* Ag2HgSnTe4 [I-42m]: DFT (r2SCAN) a-axis lattice constant 6.474 Å, c 12.98 Å
* Mo3Se4 [R-3], I substituting for Se (3-fold site), 1 in 16: DFT (r2SCAN) a-axis lattice constant 9.912 Å, c 11.14 Å, mean dopant-site bond length (CN = 3) 2.796 Å, relative change in mean atomic volume 1.000 %
* Ba2OsInO6 [Fm-3m], K incorporated on the Ba sublattice, 1 in 6: DFT (r2SCAN) (remark: not the ground state) a-axis lattice constant 8.207 Å, mean dopant-site bond length (CN = 12) 2.933 Å, relative change in mean atomic volume -1.056 %
* rock-salt gallium telluride, Ge incorporated on the Ga sublattice, 1 in 27: DFT (r2SCAN) a-axis lattice constant 5.871 Å, mean dopant-site bond length (CN = 6) 2.949 Å, relative change in mean atomic volume 0.178 %
* Nb2CrFe3 [P63/mmc]: DFT (PBEsol) a-axis lattice constant 4.793 Å, c 7.624 Å, crystallographic density Dx 8.873 g/cc, avg. NN distance rNN 2.474 Å, minimum distance between any two atoms 2.331 Å
* Au7Zn [Fm-3m], Hg incorporated on the Zn sublattice, 1 in 4: DFT (r2SCAN) a-axis lattice constant 8.219 Å, mean dopant-site bond length (CN = 12) 2.978 Å, relative change in mean atomic volume 1.188 %
* Ti3Pd2 [P4/mmm]: DFT (PBEsol) a-axis lattice constant 2.825 Å, c 19.17 Å, crystallographic density Dx 7.739 g/cc, avg. NN distance rNN 2.756 Å, minimum distance between any two atoms 2.740 Å
* ScPd9Ag2 [P4/mmm], Au incorporated on the Ag sublattice, 1 in 8: DFT (r2SCAN) a-axis lattice constant 3.964 Å, c 11.87 Å, mean dopant-site bond length (CN = 12) 2.804 Å, relative change in mean atomic volume 0.030 %
* HfTa2Nb3C6 [P3m1], N substituting for C (site 5 of 6), 1 in 24: DFT (r2SCAN) a-axis lattice constant 3.180 Å, c 15.59 Å, mean dopant-site bond length (CN = 6) 2.304 Å, relative change in mean atomic volume -0.113 %
* Ru2NiCuAl2 [P4mm]: DFT (r2SCAN) a-axis lattice constant 2.952 Å, c 8.625 Å
* YPtCuGa2 [P4/nmm], Sc incorporated on the Y sublattice, 1 in 6: DFT (r2SCAN) a-axis lattice constant 4.104 Å, c 10.44 Å, mean dopant-site bond length (CN = 16) 3.222 Å, relative change in mean atomic volume -0.972 %
* titanium disilicide [P3212], Pb incorporated on the Si sublattice, 1 in 18: DFT (r2SCAN) a-axis lattice constant 4.768 Å, c 6.628 Å, mean dopant-site bond length (CN = 10) 2.798 Å, relative change in mean atomic volume 3.761 %
* Rb2AgCuBr4Cl2 [I4/mmm]: DFT (r2SCAN) a-axis lattice constant 7.370 Å, c 10.67 Å
* Ge2SeTe [Cm], As incorporated on the Te sublattice (site 2 of 2), 25% As: DFT (r2SCAN) (remark: doubtful: the cells may differ in a second way, such as a distortion that only some of them made, so their differences needn't come from the stated change) a-axis lattice constant 6.896 Å, cell length b 3.958 Å, c 14.66 Å, mean dopant-site bond length (CN = 6) 2.807 Å, relative change in mean atomic volume -4.326 %
* Y4Zr3O12 [P-1], P incorporated on the O sublattice (site 1 of 6), 1 in 24: hybrid DFT (HSE06) a-axis lattice constant 6.264 Å, cell length b 6.486 Å, c 6.576 Å, relative change in mean atomic volume 2.414 %
* Ti4SiC2S [P-6m2], P incorporated on the C sublattice, 1 in 8: DFT (r2SCAN) a-axis lattice constant 3.169 Å, c 12.02 Å, mean dopant-site bond length (CN = 6) 2.309 Å, relative change in mean atomic volume 3.042 %
* ZnIn2 [Fm-3m], Ag incorporated on the In sublattice, 1 in 16: DFT (r2SCAN) a-axis lattice constant 6.507 Å, mean dopant-site bond length (CN = 4) 2.776 Å, relative change in mean atomic volume -1.584 %
* Ba3CaFe2O9 [P-3m1]: DFT (r2SCAN) a-axis lattice constant 5.678 Å, c 7.048 Å
* TiTaSi [P31m], As substituting for Si (6-fold site), 1 in 9: DFT (r2SCAN) a-axis lattice constant 6.790 Å, c 3.537 Å, mean dopant-site bond length (CN = 6) 2.487 Å, relative change in mean atomic volume 0.326 %
* In4GaAlN6 [P3]: DFT (r2SCAN) a-axis lattice constant 5.896 Å, c 5.533 Å
* kesterite copper zinc germanium sulfide [I-4], Na incorporated on the Zn sublattice, 1 in 4: DFT (r2SCAN) a-axis lattice constant 5.307 Å, c 10.73 Å, mean dopant-site bond length (CN = 4) 2.547 Å, relative change in mean atomic volume 1.940 %
* tetragonal sodium borohydride [P42/nmc], Zn incorporated on the B sublattice, 1 in 8: DFT (r2SCAN) a-axis lattice constant 4.322 Å, c 5.877 Å, mean dopant-site bond length (CN = 4) 1.598 Å, relative change in mean atomic volume 4.225 %
* Ruddlesden–Popper Sr3V2O7: DFT (r2SCAN) a-axis lattice constant 3.809 Å, c 20.28 Å; vs expt.: a = 3.839, c = 20.262 Å (single crystal, single-crystal diffraction)
* Zn3S2Te [Imm2]: DFT (r2SCAN) a-axis lattice constant 3.990 Å, cell length b 11.96 Å, c 5.604 Å